Computed values

| Crystal | Space group | Case | Method | Remark | Result | measured |
|---|---|---|---|---|---|---|
| ZrAl4C4 | P-3m1 | interstitial F atom (F_i) | PBEsol | - | interstitial fluorine binding energy 1.31 eV; excess volume of the cell with one added F atom over the pristine cell 6.9 Å^3; net spin moment change of the simulation cell after inserting one fluorine atom 0.00 Bohr magnetons | - |
| Hf2CuGa3 (111) | Cm | - | r²SCAN | - | adsorption energy E_ads of H at the r2SCAN level -0.59 eV; adsorption energy E_ads of N at the r2SCAN level -1.66 eV; hydrogen adsorption energy minus nitrogen adsorption energy with the r2SCAN meta-GGA functional 1.07 eV | - |
| CuZnPdO4 | Imma | - | r²SCAN | - | enthalpy of formation -0.84 eV/atom | - |
| N2SeS2O2 (31-1) | C2/c | - | r2SCAN+rVV10 | - | E_surf 0.18 J/m^2 | - |
| CaTi2SnO6 | Pmn21 | - | PBEsol | - | theoretical smallest direct gap 1.11 eV | - |
| TbNi3Cu2 | P6/mmm | (0001) surface, no spin | r²SCAN | - | E_surf 1.98 J/m^2 | - |
| Na4ZrS4 | P42/nmc | - | HSE06 | - | theoretical bandgap energy 3.78 eV | - |
| Ca2Au9Zn3 | C2/c | neutral Zn vacancy, Zn-rich | r²SCAN | - | defect formation enthalpy ΔH_f 1.14 eV | - |
| titanium tritelluride | P2_1/m | - | optB86b-vdW | - | atomic volume 26.9 Å³ per atom | - |
| ZnTiN2 | Pna21 | temperature: 300, carriers: electrons, doping: 19 | AMSET in r2SCAN | - | μ_e (AMSET, 300 K) 80 cm² V⁻¹ s⁻¹; thermoelectric power from AMSET for 10¹⁹ electrons/cm³ at room temperature -322 uV/K; n-type PF_max at room temperature calculated with AMSET 12.1 μW/(cm K²) | - |
| defect chalcopyrite CdGa2S4 | I-4 | - | r²SCAN | - | crystal density 3.95 g/cm3; energy above the lowest-energy combination of other phases -30 meV atom⁻¹; atomisation energy per atom 3.50 eV/atom | density 4.03 g/cm³ (defect chalcopyrite) |
| NaAlTe2 | I4/mcm | - | r2SCAN+rVV10 | - | atomic volume 28.7 Å³ per atom | - |
| BiAlTeO6 (10-10) | P312 | - | r2SCAN+rVV10 | - | E_surf 1.24 J/m^2 | - |
| Cu2CdGeTe2Se2 | C2 | - | HSE06 | - | p-type Fermi surface complexity factor calculated with the HSE06 hybrid functional 0.9; smallest principal hole effective mass (HSE06) 0.30 m_e; maximum effective mass of holes over all directions with the HSE06 hybrid functional 0.79 m_e; minimum same-k energy spacing between the topmost valence band and the next near the valence band maximum in HSE06 0.05 eV; assured N_v*K* for holes (HSE06) 0.9; assured m*_DOS,h (HSE06) 0.44 m_e | - |
| ScPtSi2 | Pnma | - | r²SCAN | - | K_0 135 GPa | - |
| Ga4SnSb2Se | I-42m | - | r²SCAN | - | crystal density 5.36 g/cm3; energy above the lowest-energy combination of other phases 44 meV atom⁻¹; atomisation energy per atom 3.03 eV/atom | - |
| Sr3B6O11F2 (10-1) | P2_1 | - | r²SCAN | - | E_surf 0.79 J/m^2 | - |
| Ag5Au4 | I4/mmm | - | r²SCAN | - | atomic volume 17.4 Å³ per atom | - |
| Zn2TeS | P-4m2 | - | r2SCAN+rVV10 | - | enthalpy of formation -0.69 eV/atom | - |
| InGaAl2O6 | C2/c | - | r²SCAN | - | crystal density 4.79 g/cm3; energy above the lowest-energy combination of other phases 105 meV atom⁻¹; atomisation energy per atom 5.47 eV/atom | - |
| trirutile magnesium antimonate | - | - | an optimally tuned hybrid with spin-orbit coupling | - | theoretical bandgap energy 4.11 eV | optical gap 4.05 eV (the middle of three measurements from 3.86 to 4.3 eV, at an unstated temperature) |
| Ge8Te7Se (01-12) | R3m | - | r2SCAN+rVV10 | - | E_surf 0.39 J/m^2 | - |
| Cu4Mo5O17 | P-1 | - | HSEsol | - | enthalpy of formation -1.58 eV/atom | - |
| beta-CeZnPO | - | - | r²SCAN | - | theoretical smallest direct gap 0.55 eV | - |
| Mg15ZnGa8P8N32 | P1 | - | r2SCANh | - | atomic volume 10.9 Å³ per atom | - |
| Ba2Sr2As2O | I4/mmm | - | derived from HSE06, and from the study of doping limits (r2SCAN+rVV10, against HSE06's band edges) | - | Fermi energy range ΔE_F between the two doping limits 2.79 eV | - |
| PrCoSbH | P4/nmm | - | r²SCAN | - | modulus of rigidity 53 GPa; tensile modulus 131 GPa | - |
| Sc2Te5O13 | P-1 | - | G0W0 with the Bethe-Salpeter equation (from r2SCAN) | estimated for the indirect exciton, with the direct one at 4.27 eV | theoretical E_g^opt (G0W0+BSE) 4.06 eV | - |
| In4AsP3 | P-43m | - | HSE06 | - | theoretical smallest direct gap 1.08 eV; bandgap calculated with spin–orbit coupling (SOC) 1.02 eV | - |
| NaTbP2S6 | P-1 | - | r2SCAN+rVV10 | - | atomic volume 22.1 Å³ per atom | - |
| Ca3Mg7Sn4 | C2/m | - | r²SCAN | - | atomic volume 25.8 Å³ per atom | - |
| ErPt2Si | Pnma | (110) surface | r²SCAN | - | E_surf 1.53 J/m^2 | - |